Task: estimate the the RPA on a reaction (on r²SCAN's orbitals) result for chalcopyrite GaCuS2.
Answer: reaction energy ΔE for decomposition releasing solid S in the random-phase approximation 1.30 eV per S atom

Q: What does r2SCAN give for AlCoGe in Pnma (remark: the magnetic order is undecided)?
A: The largest local moment is 0.11 Bohr magnetons, the μ0M is 0.03 T, the spin polarization ratio at the Fermi energy (absolute value) is 6 % and the min(E_non-FM) − EFM is 1 meV per magnetic atom.

Task: estimate the r²SCAN+DMFT at 600 K with a fixed double counting, paramagnetic result for AuFe3 in Pm-3m (double counting: fixed, bands: r2scan, kelvin: 600).
Answer: DMFT gap in the paramagnetic phase 0.0 eV, largest screened local moment along one axis from paramagnetic DMFT 2.08 Bohr magnetons and maximum root-mean-square z component of the instantaneous local moment in DMFT 2.52 Bohr magnetons

Q: What does the RPA on formation and cohesion (on r²SCAN's orbitals) give for α-Sn?
A: The E_coh (RPA) is 3.34 eV per atom.
Experiment gives it a cohesive energy of 303 kJ/mol (diamond structure).

Q: What does r2SCAN give for the (170) surface of MnCoB3 in Cmcm?
A: The work function is 4.92 eV.

Q: What does r²SCAN+rVV10 give for the (100) surface of Li4P2O8·4H2O in P21/c?
A: The ionisation energy is 6.06 eV.

Task: estimate the AFQMC on the volume (with the RPA's size correction) result for cubic double perovskite BiYBa2O6.
Answer: bulk modulus from auxiliary-field quantum Monte Carlo 135.4 GPa, equilibrium volume V0 from auxiliary-field QMC 15.74 Å³/atom and AFQMC volume correction -1.1 %
Experimentally, it has a volume of 15.73 Å³/atom (diffraction).

Q: What does r²SCAN+DMFT at 600 K with a fixed double counting, paramagnetic give for ZnTiHfN in Cmcm (double counting: fixed, bands: r2scan, kelvin: 600)?
A: The DMFT gap in the paramagnetic phase is 0.0 eV, the DMFT mass enhancement is 1.14, the DMFT Sommerfeld coefficient Cel/T per formula unit is 4.9 mJ/(mol K²), the largest screened local moment along one axis from paramagnetic DMFT is 0.13 Bohr magnetons and the maximum root-mean-square z component of the instantaneous local moment in DMFT is 1.61 Bohr magnetons.

Q: What does r2SCAN give for the (01-12) surface of Ga2CuLi6 in R-3m?
A: The work function is 2.98 eV.

Q: What does r2SCAN give for the (001) surface of tetragonal CdP2?
A: The ionisation energy is 4.83 eV.

Q: What does r²SCAN+rVV10 give for HgIrGd2 in Fm-3m (remark: the magnetic order is undecided)?
A: The largest local moment is 7.11 Bohr magnetons, the μ0M is 0.00 T, the spin polarization ratio at the Fermi energy (absolute value) is 0.00 % and the min(E_non-FM) − EFM is -1 meV per magnetic atom.

Q: What does r2SCAN give for Sr(H2PO2)2 in C2/c?
A: The volume per atom is 12.7 Å³/atom.
As measured, it has a volume of 12.49 Å³/atom (293 K, diffraction).

Task: estimate the r2SCAN result for IrFeMg in P4mm.
Answer: largest local moment 3.16 Bohr magnetons, μ0M 0.00 T, spin polarization ratio at the Fermi energy (absolute value) 0.00 % and min(E_non-FM) − EFM -14 meV per magnetic atom

Q: What does r2SCAN give for AlZnSc in P6_3/mmc (remark: the magnetic order is undecided)?
A: The largest local moment is 0.12 Bohr magnetons, the μ0M is 0.04 T, the spin polarization ratio at the Fermi energy (absolute value) is 12 % and the min(E_non-FM) − EFM is 1 meV per magnetic atom.

Task: estimate the r²SCAN+rVV10 result for SbSeBr in Pnma.
Answer: total magnetic moment per atom 0.00 μ_B/atom

Q: What does r2SCAN give for CaMgF4 in Cmc21?
A: The total magnetic moment per atom is 0.00 μ_B/atom.

Q: What does HSE06 give for NiLuO3 in P2_1/c?
A: The volume per atom is 10.3 Å³/atom.
As measured, NiLuO3 (P21/c) has a volume of 10.31 Å³/atom (diffraction).

Q: What does r2SCAN give for RuCeB2 in Pnma?
A: The ρ is 8.52 g/cc, the decomposition energy (negative if stable) is -5 meV per atom, the E_coh is 6.28 eV per atom and the total density of states (TDOS) at EF is 0.21 per eV per atom.

Task: estimate the HSE06 result for CsYBeTe3 in Cmcm.
Answer: calculated Eg 1.99 eV

Task: estimate the r2SCAN result for GaMn2 in I4/mmm.
Answer: volume per atom 14.5 Å³/atom

Task: estimate the HSE06 result for ZnLiCsTe2 in I-4m2.
Answer: calculated Eg 2.49 eV

Task: estimate the r2SCAN result for alpha-TeO2.
Answer: ρ 5.86 g/cc, decomposition energy (negative if stable) -63 meV per atom and E_coh 3.71 eV per atom
In experiments on it, the density is 5.99 g/cm³ (tetragonal 422) and the cohesive energy is 3.57 eV per atom (heats of formation).

Q: What does r2SCAN give for PuNi3-type Ir3Y?
A: The ρ is 15.75 g/cc, the decomposition energy (negative if stable) is 12 meV per atom, the E_coh is 7.02 eV per atom and the total density of states (TDOS) at EF is 0.91 per eV per atom.

Task: estimate the r2SCAN result for BaNa2SiS4 in I-42m.
Answer: bulk modulus B 37 GPa